Calculated properties

We ran PBE+D3(BJ) on ZrMo2O8 (space group P-3m1) and found that its atomic volume is 16.1 Å³ per atom. Experiment gives ZrMo2O8 (C2/c) a volume of 13.00 Å³/atom (diffraction).

We ran MACE-MPA-0 (machine-learned potential) on a neutral Mo vacancy defect (VMo) (site 1 of 2) in Mo3CrN4 (space group P-3m1) (32-atom supercell, referenced to the pure elements) and found that its formation energy is 1.13 eV.

When a (100) slab of MnP-type IrSi (8.4 Å thick layer) is calculated with PBE, the DOS near EF (about ±0.2 eV) is 0.641 states/eV per atom.

When the (11-20) surface of MoP (space group P-6m2) (6.4 Å film) is calculated with PBE (remark: doubtful: it includes the strain energy of another functional's geometry), the γ_surf is 2.40 J m-2.

When a (110) slab of ordered PbS0.8Te0.2 (space group I4/m) (13.4 Å thick layer) is calculated with HSE06@PBE, the calculated minimum direct band gap is 1.360 eV.

We ran PBE on a neutral Si vacancy (next to 1 Al and 3 Cd) in BaCdAlSi2 (space group P3m1) (30-atom cell) and found that its average outward movement of the atoms coordinating the defect site is -0.133 angstrom and its largest displacement of a host atom is 0.219 angstrom.

When a neutral Sb vacancy defect (VSb) in a sheet of GeBiSbTe4 (28-atom supercell, referenced to the pure elements) is calculated with PBEsol, the formation energy is 1.11 eV.

We ran PBE on neutral Ge on the Si site (GeSi) (site 2 of 2) in Sn3GeSi2N8 (space group Pm) (28-atom supercell, referenced to the pure elements) and found that its formation energy is 2.03 eV.

When a (110) slab of zinc blende GaN (4.8 Å thick layer) is calculated with LAK, the ionization energy is 5.81 eV. When GaN (P63mc) is measured, the ionisation energy is 7.5 eV (p-type; sum of electron affinity and band gap).

We ran r²SCAN+D3(BJ)-ATM on the (110) surface of Mo (space group Im-3m) (6.6 Å film) and found that its DOS near EF (about ±0.2 eV) is 0.919 states/eV per atom.

We ran PBEsol0 on Mo2STe3 (space group P3m1) and found that its calculated largest Eg near the Fermi energy is 1.382 eV and its calculated energy separation between the highest filled and lowest empty states is 1.382 eV.

When a (101) slab of fct CoPt (13.1 Å thick layer) is calculated with WC (remark: doubtful: it includes the strain energy of another functional's geometry), the γ_surf is 2.04 J m-2.

When a 2D sheet of SnSe2 is calculated with r²SCAN, the ionization energy is 6.37 eV.

We ran LDA on ordered In0.25Ga0.75As (space group Cm) and found that its atomic volume is 23.7 Å³ per atom.

We ran PBE on the (11-20) surface of hexagonal-diamond Ge (space group P63/mmc) (10.0 Å film, hydrogen-capped) and found that its conduction band minimum below the vacuum level is 3.51 eV.

We ran PBE on NiCuIn (space group P3m1) and found that its atomic volume is 14.6 Å³ per atom.

We ran PBE+D3(BJ) on TiMoS2Se2 (space group P-6m2) and found that its lattice parameter a is 3.293 angstrom and its c-axis lattice parameter is 12.07 angstrom.

When marcasite-type RuSb2 (space group Pnnm) (ε_biaxial = -2.4%, strain plane (001)) is calculated with PBE, the lattice parameter a is 5.874 angstrom, the b is 6.581 angstrom and the c-axis lattice parameter is 3.273 angstrom. In the lab, RuSb2 (Pnnm) shows a = 5.951, b = 6.674, c = 3.179 Å (diffraction, on the paper's own axes).

We ran PBEsol on a neutral Nb vacancy defect (VNb) (next to 3 C and 1 N) in Nb2CN (space group P3m1) (calculated in a cell of 36 atoms) and found that its DOS near EF (about ±0.4 eV) is 0.560 states/eV per atom.

When Al4AsSb3 (space group P-43m) is calculated with PBEsol (remark: doubtful), the static dielectric constant ε0 is 13.1.

When a 2D sheet of Pd3P2S8 (space group P-3m1) (number of layers: 2) is calculated with r²SCAN, the conduction band minimum below the vacuum level is 4.73 eV.

We ran MACE-MPA-0 (machine-learned potential) on P replacing Te (PTe) in CrSiTe3 (space group R-3) (1 of 18 replaced) (remark: doubtful: it includes the strain energy of another functional's geometry) and found that its substitution energy is 0.79 eV.

When a neutral Ge interstitial in Ge3Si (space group R-3m) (32-atom cell, Si-rich) is calculated with SevenNet-l3i5 (machine-learned potential), the formation energy is 2.63 eV.

When In4GaP5 (space group R3m) is calculated with SevenNet-0+D3(BJ) (machine-learned potential), the bulk modulus B is 65 GPa.

We ran PBE on Al replacing Si (AlSi) (site 1 of 2) in HfZrSi2O8 (space group I-4m2) (1 of 6 replaced) (remark: doubtful: the moment doesn't fit the electron count, so bands are partly filled on this k-mesh) and found that its M_tot per cell is 0.759 Bohr magnetons and its maximum local spin moment is 0.077 Bohr magnetons.

When MnNiF4 (space group Cmmm) is calculated with WC, the maximum local spin moment is 4.497 Bohr magnetons.

When a (100) slab of MoCrO4 (space group Cmmm) (9.7 Å thick layer) is calculated with PBE (remark: not the ground state), the average nearest-neighbor distance ⟨dNN⟩ is 1.892 angstrom, the film thickness measured between the outermost atomic centers is 9.000 angstrom and the shortest interatomic distance is 1.790 angstrom.

We ran LDA on a 2D sheet of ZrSnSe4 (space group C2/m) (number of layers: 2) and found that its WF is 6.09 eV.

We ran PBEsol on ordered Sc0.75Al0.25N (space group Pm-3m) and found that its calculated largest Eg near the Fermi energy is 0.347 eV and its calculated energy separation between the highest filled and lowest empty states is 0.347 eV.

We ran LDA on a (110) slab of CoPd2Ni (space group Pmmm) (8.5 Å thick layer) and found that its magnetization M is 0.80 μ_B/atom.

When HfZr3C2Si2 (space group Pm) is calculated with r²SCAN, the mass per unit volume is 7.610 g cm⁻³, the average nearest-neighbor distance ⟨dNN⟩ is 2.360 angstrom, the lattice parameter a is 5.049 angstrom, the b is 3.407 angstrom, the c-axis lattice parameter is 6.752 angstrom and the angle β between the conventional lattice vectors a and c is 90.03 °.

We ran LDA on a (110) slab of MnCuZn2 (space group P4/mmm) (3.8 Å thick layer) and found that its DOS near EF (about ±0.2 eV) is 0.667 states/eV per atom, its spin polarization near the Fermi level is -56.78 % and its maximum local spin moment is 3.779 Bohr magnetons.